DFT results

- Na4CuNi3O8 (C2/m): r2SCAN+U ΔE_f -1.3 eV atom⁻¹
- BaLaFe₂O₆ (barium lanthanum iron oxide) (P4/mmm): r2SCAN+U average volume per atom 12 Å3/atom
- wurtzite CdTe: PBE ΔE_f -0.5 eV atom⁻¹ [measured: CdTe (F-43m): formation enthalpy -92.5 kJ/mol (single crystal, 298 K)]
- Cl₅CrOTa (P1): r2SCAN+U magnetic moment 0.0 μ_B/atom
- Hf₂Fe₃Sb₂ (hafnium iron antimonide) (R3m): PBE ΔE_f -0.3 eV atom⁻¹
- L-FOSb: r2SCAN+rVV10 average volume per atom 16 Å3/atom [measured: volume 16.62 Å³/atom (diffraction)]
- Pu-Mg-Ru compound Pu₂MgRu (P4/mmm): PBE maximum local magnetic moment 5.43 μ_B, J_s 0.57 T, modulus of the electron spin polarization P(E_F) 45 %, E(lowest non-FM order) − E(FM) -5 meV per magnetic atom
- CN₂Pb (Pnma): r2SCAN+rVV10 bulk modulus B_0 41 GPa